| formula | symmetry | case | experiment | method | result |
|---|---|---|---|---|---|
| SnLiNaF₆ | P312, #149 | - | - | rSCAN | theoretical smallest valence-to-conduction band gap at the same k-point 6.304 eV |
| InZn₂HfLi₂ | I4/mmm, #139 | - | - | optB86b-vdW | average DOS within approximately ±0.4 eV of the Fermi level 0.434 states/eV per atom |
| CoRuTa₆ | Pm-3, #200 | - | - | DFT (PBEsol) | average DOS within approximately ±0.2 eV of the Fermi level 0.690 states/eV per atom; Hill-averaged shear modulus GH 106.4 GPa; Hill Young's modulus EH 277.6 GPa; C11 464.5 GPa; C12 123.7 GPa; C44 76.83 GPa |
| V₂CuAgO₄ | P-6m2, #187 | - | - | DFT (PBEsol) | polycrystalline transverse sound velocity 2.639 km s⁻¹; ΘD (elastic) 394.7 K |
| Al4CSO3 | Cmc21 | - | - | DFT (r2SCAN) | highest Γ-point phonon frequency of the simulation cell 850.6 cm⁻¹; energy of mixing ΔE_mix (reference states: Al₄CO₄ and Al₄CS₄, both in space group Cmc21) -23.41 meV per atom |
| ThK₂GeSeS₃ | Pm, #6 | - | - | DFT (r2SCAN) | formation enthalpy -1.47 eV per atom |
| NbO | Pm-3m, #221 | uniaxially strained by +1% along [111] | unstrained NbO (Pm-3m): volume 12.44 Å³/atom (diffraction) | hybrid DFT (HSE06) | average volume per atom 12.4 Å³ per atom |
| Sr2MgSb2 | Cmc21 | - | - | DD-r2SCANH | theoretical energy band gap 1.72 eV |
| TaScN₂O | Pmc2₁, #26 | - | - | DFT (r2SCAN) | electron band mass 0.75 m_0 |
| Zn₇CdS₅Se₃ | P3m1, #156 | - | - | DFT (r2SCAN) | electron band mass 0.17 m_0 |
| GaCsSe₂ | C2, #5 | - | - | r2SCAN+D3(BJ)-ATM | electron band mass 0.32 m_0 |
| NbZrC₂ | R3m, #160 | - | - | PET-OMat-S (machine-learned potential) | average volume per atom 12.5 Å³ per atom |
| Cd₄Zn₂Te₅Se | Cm, #8 | - | - | DFT (PBEsol) | harmonic mean of the directional hole effective masses 0.176 m_0; Hill-averaged shear modulus GH 16.59 GPa; Hill Young's modulus EH 44.34 GPa; highest Γ-point phonon frequency of the simulation cell 199.6 cm⁻¹; energy of mixing ΔE_mix (reference states: Cd₆Te₅Se and Zn₆Te₅Se, both in space group Cm) 6.397 meV per atom; Hill-averaged Poisson ratio 0.336 |
| Sc₂MgO₄ | Imma, #74 | - | - | DFT (r2SCAN) | formation enthalpy -3.54 eV per atom |
| Zn₄BeMgTe₆ | P3m1, #156 | - | - | DFT (PBEsol) | ΘD (elastic) 224.2 K |
| ScYCO | P6₃mc, #186 | - | - | DFT (r2SCAN) | theoretical energy band gap 1.61 eV |